Formula, Symmetry, Case, Theory, Remark, Theoretical Eg (direct) [eV], experimental value
GaSe, C2/m, "nanosheet, 1L nanosheet", r²SCAN+D3(BJ), -, 2.579, "bulk GaSe (phase not stated): smallest direct gap = 2.11 eV (77 K, at zone centre, electroreflectance)"
BiSbI6, R3, -, HSE06, -, 2.740, -
TaVO5, P2_1/m, -, HSE06, -, 3.641, -
HfSnS4, C2/m, "nanosheet, number of layers: 2", LDA, doubtful: the gap is so narrow that the bands may be crossed or inverted, 0.681, -
ordered Na2S0.5Se0.5, P4/mmm, "(101) slab, 3.8 Å thick film", LAK, -, 2.610, -
Pb2SnO3, P2_1/m, "nanosheet, 1L nanosheet", HSE06@PBE, -, 3.222, -
hexagonal GaTe, P6_3/mmc, "nanosheet, number of layers: 2", HSE06@PBE, -, 1.864, "GaTe (P63/mmc): smallest direct gap = 1.45 eV (film, optical transmission)"
Ga4AlP2As3, I-4m2, -, PBE, -, 1.268, -
diamond cubic Si, Fd-3m, "(111) surface, 9.4 Å film, hydrogen-capped", HSE06, -, 2.576, "bulk Si (Fd-3m): smallest direct gap = 3.4 eV (298 K, at Γ)"
Tl2O, R-3m, "nanosheet, 1L nanosheet", PBE+D3(BJ), -, 0.966, -
wurtzite AlAs, -, "(10-10) slab, 13.9 Å thick film", HSE06@PBE, -, 2.336, "bulk AlAs (zincblende, F-43m): smallest direct gap = 3.0 eV"
AgO4I, I-42m, -, PBE, doubtful, 0.930, -
Hg2SiO4, Fddd, -, HSE06, -, 2.928, -
Cd2HgCl6, C2/m, "nanosheet, number of layers: 2", PBE+D3(BJ), -, 2.742, -
PtS2, Pnnm, "(001) slab, 7.4 Å thick film", PBEsol, -, 1.436, -
ZrSe2, Pca2_1, "(100) slab, 10.0 Å thick film", PBEsol, -, 0.922, bulk ZrSe2 (P-3m1): smallest direct gap = 1.61 eV